Simulation summary

* SnZnO2 (P3m1), at 12 GPa: r2SCAN calculated band gap 0.00 eV
* Fe2 Ni1 Pt1 (Pmm2, #25), under biaxial strain of -0.5% in the (010) plane: CHGNet 0.3.0 (machine-learned potential) volume per atom 12.5 A^3/atom
* Mo3 Se2 Te6 W1 (P3m1, #156), under biaxial strain of +1.5% in the (0001) plane: rev-vdW-DF2 volume per atom 24.6 A^3/atom
* InGaAlP3 (Imm2): PBE (remark: without LO-TO splitting) maximum zone-center phonon frequency (no LO-TO splitting) 416 cm^-1
* Al2 Ge1 O7 Si1 (Cm, #8): HSE03 calculated band gap 5.34 eV
* Cd1 O4 Zn3 (Cm, #8): SevenNet-l3i5 (machine-learned potential) Hill-averaged shear modulus GH 31.26 GPa, E_Hill 86.24 GPa
* Al2 Ni1 (Fm-3m, #225), lattice fixed to that of AuAl2: PBEsol C44 37.23 GPa, maximum spin magnetic moment on a single atom 0.000 μB, Poisson's ratio νH in the Hill approximation 0.186, isotropic aggregate VP 5.234 km s⁻¹, polycrystalline transverse sound velocity 3.249 km s⁻¹, Debye temperature from elastic constants 406.9 K
* TlCl (Fm-3m), +2.25% uniaxial strain along [001]: HSE06@PBE calculated smallest direct gap 3.334 eV [expt.: unstrained TlCl (Pm-3m): smallest direct gap = 3.42 eV]
* As2 Mg1 Si1 (Pna21, #33): PBE lowest optical phonon frequency at Γ (imaginary shown as negative) 60.06 cm^-1
* MgZn3O4 (I-42m), +1.5% biaxial strain in the (100) plane: PET-OMat-S (machine-learned potential) strain energy 1.903 meV per atom, average of the two in-plane principal stresses (tension taken as positive) 1.619 GPa
* Al1 Ga1 Sb2 (C2/m, #12): PBE bulk modulus B0 54 GPa
* NbWO4 (Cmmm), -1.2% biaxial strain in the (001) plane: PET-MAD-S 1.6 (machine-learned potential) strain energy 5.974 meV per atom, average of the two in-plane principal stresses (tension taken as positive) -6.873 GPa
* As2 Ga3 In2 P3 (Cm, #8), under biaxial strain of -2.25% in the (100) plane: HSE06@PBE calculated band gap 1.28 eV
* LuTaO4 (I-4m2), on the lattice of ScTaO4: MACE-MPA-0 (machine-learned potential) bulk modulus B0 220 GPa
* W2MnFe (P4/mmm): LDA net spin moment 0.54 μB per atom
* Ge5 Sn1 (P3m1, #156), at 1.5 GPa: GFN1-xTB (tight binding) volume per atom 25.0 A^3/atom
* Ge7 O8 Sn1 (Cm, #8): PBE0@PBE calculated smallest direct gap 2.838 eV
* B1 P1 S4 (I222, #23), under biaxial strain of +1.2% in the (001) plane: CHGNet 0.3.0+D3(BJ) (machine-learned potential) (remark: doubtful: it relaxed to a cell whose proportions differ from the given one's by over 8%) volume per atom 20.0 A^3/atom [expt.: unstrained B1 P1 S4 (I222): volume = 22.15 Å³/atom (diffraction)]
* GeIn2Te4 (R3m): r2SCAN near-Fermi-level density of states (DOS, window half-width ≈ 0.2 eV) 0.214 states/eV per atom
* antiperovskite Ca3NBi (Pm-3m, #221): r2SCAN calculated smallest direct gap 0.738 eV
* Zn3TeO6 (R3), -2.4% biaxial strain in the (0001) plane: PBEsol conduction-band effective mass 0.23 mₑ
* Pr3 Tl1 (Pm-3m, #221), lattice fixed to that of La3Tl: PBE average Fermi velocity 0.500 10⁵ m/s, near-EF spin polarization 86.96 %, maximum spin magnetic moment on a single atom 2.280 μB
* NaLi6BiO6 (R-3m): MACE-MPA-0 (machine-learned potential) volume per atom 11.1 A^3/atom
* cubic perovskite CsCaBr3 (Pm-3m, #221), at 1.5 GPa: CHGNet 0.3.0 (machine-learned potential) volume per atom 36.1 A^3/atom
* Mo1 W1 (Cmmm, #65), under biaxial strain of +1.6% in the (100) plane: PBEsol calculated band gap 0.00 eV
* WReS3Se (P3m1): PBE+D3(BJ) volume per atom 17.7 A^3/atom
* Cu2CaSiTe4 (I-42m): PBEsol formation enthalpy -0.33 eV per atom
* Li1 Pb1 (P4/mmm, #123): PBEsol volume per atom 21.6 A^3/atom [expt.: Li1 Pb1 (R-3m): volume = 22.21 Å³/atom (diffraction)]
* Hf1 O6 Pb1 Sr1 Zr1 (F-43m, #216), lattice fixed to that of BaSrHfZrO6: PBEsol mean nearest-neighbour distance 2.241 Å, average of the 12 shortest interatomic distances from the Pb site 2.932 Å
* Ge1 Si5 W3 (Cm, #8), under biaxial strain of -1% in the (010) plane: PBEsol (remark: doubtful) near-Fermi-level density of states (DOS, window half-width ≈ 0.2 eV) 0.094 states/eV per atom
* fluorite-type NiSi2: GFN1-xTB (tight binding) lowest optical phonon frequency at Γ (imaginary shown as negative) 175.0 cm^-1
* Al1 As4 Ga3 (Pmm2, #25), +1% axial strain in the [100] direction: PBEsol strain energy 0.737 meV per atom, uniaxial normal stress (compression negative) 1.088 GPa